DFT results

Formula	Space group	Case	Functional	Remark	Result	experiment
Ga₂Al₂P₃As	Pm	+2.4% isotropic strain within the (100) plane	PBE+D3(BJ)	-	CBM effective mass 0.12 m0	-
Ge9Si7	P3m1	-	GLLB-SC	-	computed bandgap energy 0.42 eV	-
rock-salt TiN	Fm3̄m	(001) in-plane biaxial strain of +3%, no out-of-plane cell relaxation	DFT-PBE	-	lowest zone-center optical phonon frequency (negative if imaginary) 415.4 cm^-1	-
Nb₂WMoO₈	C2/m	-	DFT-PBE	-	average nearest-neighbor distance at the 6-coordinate Mo site 2.050 Å	-
CdHg2Te3	Imm2	-	DFT-PBEsol	-	bulk modulus K 42 GPa	-
InCuH₂O₂	P4̄m2	at 6 GPa	DFT-PBE	doubtful	DOS within ~0.2 eV of E_F 0.095 states/eV per atom	-
Bi₅SbAs₆	Cm	-	DFT (r2SCAN)	-	V/N 29.3 Å^3/atom	-
Mn₂Fe₂PtNi₃	Amm2	+1% strain along [100], no Poisson relaxation	WC	-	computed bandgap energy 0.00 eV	-
MgV2O4	I41/a	-	PBE+U	-	unit cell dimension a 6.096 Å; cell length c 8.464 Å	-
LaAlO₃	Imma	-	DFT-PBEsol	-	static dielectric constant ε_0 26.3	LaAlO3 (phase not stated): static permittivity 23.2 (substrate at microwave frequency)
NbW	Pm3̄m	-	DFT-PBE	-	unit cell dimension a 3.239 Å; volumetric mass density 13.52 g/cm3; average nearest-neighbor distance 2.805 Å	-
Ba₂NbPbO₆	P4/mmm	-	DFT-PBEsol	-	ΔE_f -2.41 eV per atom	-
Au3Ag3Sn2	Pm	on the lattice of Au3Cu3Sn2	DFT-PBE	-	computed bandgap energy 0.00 eV	-
Mg₂GeSiO₆	Cc	sheared by +3% between the [100] and [010] axes	DFT-PBEsol	doubtful	hole conductivity effective mass (directional harmonic mean) 3.723 m0	-
Ga2Al2NP3	Pm	-	PET-OMAD-S (machine-learned potential)	-	ΔE_f -0.41 eV per atom	-
NaCoVO4	Cmcm	-	PBE+U	-	unit cell dimension a 5.699 Å; cell length b 8.825 Å; cell length c 6.899 Å	-
anti-CdCl2-type Cs₂O	R3̄m	-1% isotropic strain within the (0001) plane	WC	-	V/N 34.2 Å^3/atom	unstrained Cs2O (R-3m): volume 33.10 Å³/atom (diffraction)
MnNiP₂S₆	C2	-	hybrid DFT (HSE06)	-	computed bandgap energy 2.29 eV	-
fcc Co	-	-	DFT-PBEsol	-	DOS within ~0.2 eV of E_F 1.132 states/eV per atom; average Fermi velocity 3.779 10⁵ m/s; DOS spin polarization near E_F -73.11 %; G_VRH 116.4 GPa; aggregate Young's modulus Y (VRH) 300.4 GPa; C11 330.9 GPa	Young's modulus 199.7 GPa (β (fcc), 298 K), C11 225 GPa (298 K); Co (P63/mmc): shear modulus 77.47 GPa (polycrystal, averaged literature data, extrapolated to 0 K with empirical linear temperature law)
CdSnZn₂O₄	C2/m	-	SevenNet-l3i5 (machine-learned potential)	without LO-TO splitting	highest-frequency Γ mode without LO–TO splitting 444 cm^-1	-
TaNb₂N₃	C2/m	at 10 GPa	DFT-PBE	-	DOS within ~0.4 eV of E_F 0.375 states/eV per atom	-
CsSnClI₂	Pmmm	-	PET-OMat-S (machine-learned potential)	-	G_VRH 5.30 GPa; aggregate Young's modulus Y (VRH) 14.23 GPa; Poisson's ratio (Voigt–Reuss–Hill average) 0.343; polycrystalline longitudinal sound velocity 2.331 km/s; polycrystalline transverse sound velocity 1.140 km/s; θ_D from the mean sound velocity 107.9 K	-
VAlN	P4/nmm	-	optB86b-vdW	-	computed bandgap energy 0.00 eV	-
Mo2MnSi	Fm-3m	-	DFT-PBE	not the ground state	magnetic moment 0.38 μB/atom	-